Within HSE06@PBE, rhombohedral TaBiBa$_{2}$O$_{6}$ is found to have a computed minimum direct energy gap of 3.796 eV. In experiments on TaBiBa2O6 (R-3), the band gap is 3.2 eV (film, 40 nm, optical absorption).

Within SevenNet-0 (machine-learned potential), GeSi3 [Imm2] (+1% biaxial strain in the (010) plane) is found to have a strain energy per atom of 1.976 meV/atom and a mean in-plane normal stress in the tension-positive convention of 1.456 GPa.